According to PET-OMAD-S (machine-learned potential), CdSnSeTe (R3m) has a frequency of the lowest Γ-point optical mode (negative values denote imaginary frequencies) of 15.49 cm-1.

At the CHGNet 0.3.0 (machine-learned potential) level, ordered Al$_{0.5}$In$_{0.5}$P$_{0.25}$As$_{0.75}$ (C2/m, monoclinic) (+2.4% biaxial strain in the (001) plane) shows a volume of 21.9 A^3/atom.

At the HSE06+BSE level, BiNO2F6 (Cmmm) shows an E$_{b}$^exc of the direct-exciton ground state of 3.329 eV and a lowest dipole-allowed exciton energy of 2.751 eV.

According to r2SCAN, Re$_{3}$Si$_{4}$ (I4/mmm, tetragonal) (at 4 GPa) has a (V − V$_{0}$)/V$_{0}$ of -1.407 %.

According to rMS-RPBEl, TiRhCuGa (F$\bar{4}$3m, cubic) has a volume of 13.9 A^3/atom.

According to HISS, Au3Ga3SSe5 (Cm) has a theoretical E$_{g}$ of 0.00 eV.

At the PBEsol level, lead(II) chloride (P2$_{1}$/m, monoclinic) (+1.5% biaxial strain in the (100) plane) (remark: without LO-TO splitting) shows a highest Γ-point phonon frequency of 188 cm-1.

At the HSE06 level, ordered ZnS$_{0.2}$Te$_{0.8}$ (R3m, rhombohedral) shows a theoretical E$_{g}$ of 1.46 eV.

At the r2SCAN level, NbAgCoNi$_{3}$ (R3m, rhombohedral) shows a bulk elastic modulus of 221 GPa.

According to r2SCAN+rVV10, Zr$_{2}$Hf$_{3}$Ir (R$\bar{3}$m, rhombohedral) has a formation energy of -0.38 eV/atom.

According to LDA, HfMoP (P-62m) has a formation energy of -1.07 eV/atom.

At the LDA level, Sr$_{3}$SeTe$_{2}$ (P$\bar{3}$m1, trigonal) shows a formation energy of -1.87 eV/atom.

At the rVV10 level, In$_{2}$SnSi$_{3}$O$_{11}$ (P1, triclinic) shows a theoretical minimum direct energy gap of 1.962 eV.

According to PBEsol, Sr$_{2}$PbSnO (P4/mmm, tetragonal) has a bulk elastic modulus of 52 GPa.

According to rVV10, TlCdFI2 (P21/m) has a frequency of the lowest Γ-point optical mode (negative values denote imaginary frequencies) of 30.42 cm-1.

According to r2SCAN, HfTaZn (Ima2, orthorhombic) has a DOS within ~0.2 eV of E$_{F}$ of 0.746 states/eV per atom, a free-carrier plasma energy averaged over all directions of 3.396 eV and a direction-averaged ρλ of 15.05 10⁻¹⁶ Ω m².

According to r2SCAN, CsAgTe (P4/nmm, tetragonal) has a frequency of the lowest Γ-point optical mode (negative values denote imaginary frequencies) of 21.04 cm-1.

At the HSEsol level, PbSnS$_{3}$ (C2/m, monoclinic) (on the lattice of BaSnS3) shows a theoretical minimum direct energy gap of 1.258 eV. Experimentally, unstrained PbSnS3 (orthorhombic, Pnma) has a band gap of 1.05 eV.

At the HISS level, HfPd2 (Fmmm) shows a volume of 16.9 A^3/atom.

According to HSE06, BaPdZn$_{2}$Si (I4mm, tetragonal) (+4.5% shear strain between [110] and [001]) has a DOS within ~0.2 eV of E$_{F}$ of 0.379 states/eV per atom, an E$_{strained}$ − E$_{unstrained}$ of 4.025 meV atom⁻¹ and a shear stress of 1.446 GPa.

According to optB88-vdW, La3YAg4Te8 (P1) (remark: doubtful: it includes the strain energy of another functional's geometry) has a ΔH$_{mix}$ relative to YAgTe$_{2}$ (P212121) and LaAgTe$_{2}$ (P212121) of 2.916 meV atom⁻¹.

At the vdW-DF-cx level, Na2Pt3Se4 (Fmmm) shows a formation energy of -0.45 eV/atom.

According to r2SCAN+D3(BJ)-ATM, Ca$_{2}$ZnO$_{2}$Br$_{2}$ (C2/m, monoclinic) has an electron effective mass of 0.39 m_e.

According to LDA, AuInSb$_{2}$ (Pmm2, orthorhombic) has a theoretical E$_{g}$ of 0.00 eV.

At the rVV10 level, I$_{3}$BrCl$_{4}$ (Pm, monoclinic) shows a bulk elastic modulus of 12 GPa.

At the r2SCAN level, Ba$_{2}$Bi$_{3}$ (Immm, orthorhombic) (+1% biaxial strain in the (001) plane) shows a volume of 40.0 A^3/atom. Measurements on unstrained Ba2Bi3 (Immm) find a volume of 38.43 Å³/atom (293 K, diffraction).

According to HSE06, rutile MoO2 (P42/mnm) (+1.2% shear strain between [110] and [001]) has a theoretical E$_{g}$ of 0.00 eV.

According to MACE-MPA-0 (machine-learned potential), Pt$_{3}$Cu$_{2}$Ge (Cmmm, orthorhombic) has a frequency of the lowest Γ-point optical mode (negative values denote imaginary frequencies) of 54.79 cm-1.

At the HSE06 level, AuGaSe2 (P42/m) (-1% biaxial strain in the (110) plane) shows a theoretical minimum direct energy gap of 3.767 eV.

At the PET-OMat-S (machine-learned potential) level, Rb$_{3}$AlH$_{6}$ (Fm$\bar{3}$m, cubic) shows a speed of sound (longitudinal, polycrystalline) of 3.648 km/s, a speed of sound (shear waves, polycrystal) of 2.024 km/s and a Θ$_{D}$ (elastic) of 258.0 K.

According to HSE06, Li$_{2}$ThGeSe$_{2}$S$_{2}$ (P2/m, monoclinic) has a mean nearest-neighbour (NN) distance of selenium for a coordination number of 6 of 2.816 Å and a mean nearest-neighbour (NN) distance of sulfur for a coordination number of 6 of 2.816 Å.

At the PBEsol level, Cs$_{2}$Ag$_{2}$HfSe$_{4}$ (C222, orthorhombic) shows a bulk elastic modulus of 24 GPa.